Ni4YLaAs4 in P4/mmm by DFT-r2SCAN → bulk modulus B0 111 GPa
GaTeCl in Pnnm by HSE06+D3 → volume per atom 28 Å^3/atom; vs experiment: volume = 28.80 Å³/atom (diffraction)
IrTa in Cmcm by DFT-r2SCAN → E_f -0.7 eV/atom
AlMo2Ge3 in P4mm by Meep, on r2SCAN → WGP extinction ratio at 365 nm 48.3 dB, WGP transmittance at 365 nm 58 %
SnHf2N MAX phase by DFT-r2SCAN → ρ 12.24 g/cc, decomposition energy ΔEd (compound minus competing phases) 65 meV/atom, E_coh per atom 6.28 eV/atom, DOS(EF) 0.37 per eV per atom
Ta3HfCu2AgO11 in C2/c by r2SCAN+U → volume per atom 12 Å^3/atom
Ta9IrSb2 in P-4m2 by r2SCAN+rVV10 → bulk modulus B0 219 GPa
BeZnP2ON4 in Cmc21 by DFT-r2SCAN → ρ 3.99 g/cc, decomposition energy ΔEd (compound minus competing phases) 137 meV/atom, E_coh per atom 4.75 eV/atom
Heusler TiFe2Ge, temperature: 300, bands: hse06, carriers: electrons, doping: 19 by perturbation theory (r2SCAN) → AMSET input high-frequency relative permittivity 28.4
Ga3Fe3Mn2 in Pmmm by DFT-r2SCAN → E_f -0.1 eV/atom
ordered Ge0.75Si0.25O2 in Pmmm, temperature: 300, grain: 20 by Boltzmann equation in PET-MAD, on a structure that the potential relaxed and DFT didn't → off-diagonal fraction κOD/κL at room temperature (phonon Boltzmann transport, MLFF) 1.23 %, fraction of the scattering of heat-carrying phonons arising from four-phonon (4ph) processes at room temperature in a Boltzmann transport calculation with a machine learning interatomic potential (MLIP) 2.4 %, MLIP-BTE mean free path Λ50 at 50% thermal conductivity accumulation at room temperature 54.4 nm, BTE-calculated a-axis lattice thermal conductivity κL at room temperature using a machine learning potential (MLP) 28.47 W/m-K, lattice thermal conductivity κb at room temperature from BTE calculations with an ML potential 33.53 W/m-K, c-axis phonon thermal conductivity κph at room temperature (Boltzmann transport equation, MLFF) 51.96 W/m-K
Al2ZnMnSb2Te2 in R3m by r2SCAN+rVV10 → G 23 GPa, modulus of elasticity in tension 60 GPa
SrAuAl4 in Cmcm by r2SCAN, from the Fermi surface → mean free-carrier plasma frequency ωpl 4.77 eV
MgCu2Sn in P63/mmc, (10-11) surface by DFT-r2SCAN → electron work function 4.1 eV
AgGaSi2P4 in I-4, (102) surface by r2SCAN+rVV10 (remark: may be polar) → surface energy 1.0 J/m^2
BeNi4W4B3 in Pm by Meep, on r2SCAN → WGP extinction ratio at 365 nm 37.2 dB, WGP transmittance at 365 nm 64 %